Calculated properties

ordered CdSe0.5S0.5 (Ima2, no. 46) | GGA-PBE | density: 4.996 g/cm^3 | mean nearest-neighbour distance: 2.601 Å | cell length a: 8.577 Å | b-axis length: 8.582 Å | c-axis lattice parameter: 12.13 Å
La4Mn3NiSi4 (Pmm2) | GGA-PBEsol | density: 6.339 g/cm^3 | mean nearest-neighbour distance: 2.574 Å | cell length a: 4.062 Å | b-axis length: 8.112 Å | c-axis lattice parameter: 7.088 Å | avg. NN distance at the Ni site (4 neighbors): 2.346 Å
Bi3GaBr3 (Pm-3m) | GGA-PBE | density: 6.693 g/cm^3 | mean nearest-neighbour distance: 3.074 Å | cell length a: 6.147 Å | avg. NN distance at the Bi site (6 neighbors): 3.074 Å
ordered Sc0.75Ga0.25N (P4/mmm, no. 123) | GGA-PBEsol | density: 5.014 g/cm^3 | mean nearest-neighbour distance: 2.167 Å | cell length a: 3.131 Å | c-axis lattice parameter: 8.805 Å | avg. NN distance at the Ga site (6 neighbors): 2.195 Å
ordered InSb0.25As0.75 (P-43m, no. 215), under biaxial strain of +2% in the (001) plane | GGA-PBEsol | density: 5.566 g/cm^3 | mean nearest-neighbour distance: 2.679 Å | d_min(As–first shell): 2.664 Å | maximum distance from As to its first-shell neighbors: 2.667 Å | (001) out-of-plane strain: -2.344 %
SnSi2O6 (C2, no. 5) | GGA-PBEsol | density: 3.539 g/cm^3 | mean nearest-neighbour distance: 1.659 Å | cell length a: 9.199 Å | b-axis length: 4.863 Å | c-axis lattice parameter: 5.683 Å | angle between the a and c axes of the conventional cell: 90.76 °
cadmium telluride (P6_3/mmc, no. 194) | LDA | density: 6.249 g/cm^3 | mean nearest-neighbour distance: 2.782 Å | cell length a: 4.818 Å | c-axis lattice parameter: 6.344 Å | avg. NN distance at the Cd site (3 neighbors): 2.782 Å [experimental value: CdTe (cubic, F-43m): density = 5.85 g/cm³]
W2SeTe3 (P3m1) | r2SCAN+rVV10 | density: 9.440 g/cm^3 | mean nearest-neighbour distance: 2.663 Å | cell length a: 3.476 Å | c-axis lattice parameter: 13.95 Å | avg. NN distance at the W site (6 neighbors): 2.676 Å
tin monoxide (P6_3mc, no. 186) | rev-vdW-DF2 | density: 5.554 g/cm^3 | mean nearest-neighbour distance: 2.220 Å | cell length a: 4.119 Å | c-axis lattice parameter: 5.482 Å | shortest Sn nearest-neighbor distance: 2.220 Å [experimental value: SnO (P4/nmm): density = 6.45 g/cm³ (given as specific gravity)]
Fe3Pd4Ni2Si3 (P-3m1, no. 164) | GGA-PBE | density: 8.407 g/cm^3 | mean nearest-neighbour distance: 2.438 Å | cell length a: 4.181 Å | c-axis lattice parameter: 10.37 Å | mean first-shell distance ⟨R⟩ for the Pd site: 2.691 Å
ordered Sn0.25Ge0.75Te (Pm, no. 6) | rev-vdW-DF2 | density: 6.047 g/cm^3 | mean nearest-neighbour distance: 2.814 Å | cell length a: 4.576 Å | b-axis length: 4.267 Å | c-axis lattice parameter: 11.91 Å | angle between the a and c axes of the conventional cell: 91.10 °
rhombohedral lanthanum ferrite, ferromagnetic (0001) sheets with alternating magnetization | GGA-PBE | density: 6.507 g/cm^3 | mean nearest-neighbour distance: 2.098 Å [experimental value: LaFeO3 (perovskite, Pnma): density = 6.631 g/cm³ (from unit-cell volume)]
BiSc6AlN8 (Pmm2, no. 25) | GGA-PBE | density: 5.392 g/cm^3 | mean nearest-neighbour distance: 2.215 Å | cell length a: 3.192 Å | b-axis length: 4.607 Å | c-axis lattice parameter: 12.94 Å | avg. NN distance at the Bi site (6 neighbors): 2.420 Å
cadmium iodide (R-3m, no. 166) | rVV10 | density: 5.547 g/cm^3 | mean nearest-neighbour distance: 3.043 Å | cell length a: 4.311 Å | c-axis lattice parameter: 40.88 Å | avg. NN distance at the Cd site (6 neighbors): 3.043 Å [experimental value: CdI2 (phase not stated): density = 5.7 g/cm³ (298 K)]
LuRu3C (Pm-3m), -1.2% biaxial strain in the (110) plane | r²SCAN | density: 11.94 g/cm^3 | mean nearest-neighbour distance: 2.205 Å | d_min(Lu–first shell): 2.868 Å | maximum distance from Lu to its first-shell neighbors: 2.928 Å | (110) out-of-plane strain: 0.865 %
Ru2Cu3 (R-3m) | GGA-PBEsol | density: 10.46 g/cm^3 | mean nearest-neighbour distance: 2.531 Å | cell length a: 2.628 Å | c-axis lattice parameter: 31.26 Å | avg. NN distance at the Ru site (12 neighbors): 2.619 Å
greenockite (cadmium sulfide) | LDA | density: 4.985 g/cm^3 | mean nearest-neighbour distance: 2.499 Å | cell length a: 4.086 Å | c-axis lattice parameter: 6.659 Å | avg. NN distance at the S site (4 neighbors): 2.500 Å [experimental value: density = 4.824 g/cm³ (hexagonal, single crystal, 298 K), a = 4.136, c = 6.714 Å]
ordered Si0.5Sn0.5 (P6_3mc, no. 186), P63mc configuration 2 prior to optimization | GGA-PBEsol | density: 4.530 g/cm^3 | mean nearest-neighbour distance: 2.592 Å | cell length a: 4.233 Å | c-axis lattice parameter: 13.87 Å | shortest Sn nearest-neighbor distance: 2.590 Å
AgAuI2 (P3m1, no. 156) | GGA-PBEsol | density: 7.052 g/cm^3 | mean nearest-neighbour distance: 2.767 Å | cell length a: 4.542 Å | c-axis lattice parameter: 7.362 Å | avg. NN distance at the Au site (4 neighbors): 2.762 Å
cubic perovskite SrNbO3 (Pm-3m, no. 221), +1% uniaxial strain parallel to [001] | GGA-PBEsol | density: 5.841 g/cm^3 | mean nearest-neighbour distance: 2.173 Å | d_min(Nb–first shell): 2.002 Å | maximum distance from Nb to its first-shell neighbors: 2.026 Å | average lateral strain: -0.225 %
rutile niobium dioxide | GGA-PBEsol | density: 5.932 g/cm^3 | mean nearest-neighbour distance: 2.012 Å | cell length a: 4.924 Å | c-axis lattice parameter: 2.883 Å | avg. NN distance at the Nb site (6 neighbors): 2.043 Å [experimental value: density = 5.9 g/cm³ (rutile type), a = 4.84 Å (rutile)]
Pb4C3Ge (P-43m, no. 215) | GGA-PBE | density: 8.727 g/cm^3 | mean nearest-neighbour distance: 2.413 Å | cell length a: 5.629 Å | avg. NN distance at the Pb site (4 neighbors): 2.442 Å
KSc2AgTe4 (P2/m, no. 10) | GGA-PBEsol | density: 5.504 g/cm^3 | mean nearest-neighbour distance: 2.943 Å | cell length a: 7.228 Å | b-axis length: 4.143 Å | c-axis lattice parameter: 7.529 Å | angle between the a and c axes of the conventional cell: 91.43 °
2H-tin disulfide | PBE+D3(BJ) | density: 4.485 g/cm^3 | mean nearest-neighbour distance: 2.583 Å | cell length a: 3.669 Å | c-axis lattice parameter: 5.806 Å | shortest Sn nearest-neighbor distance: 2.583 Å [experimental value: density = 4.5 g/cm³ (288 to 298 K), a = 3.649 Å (powder X-ray diffraction)]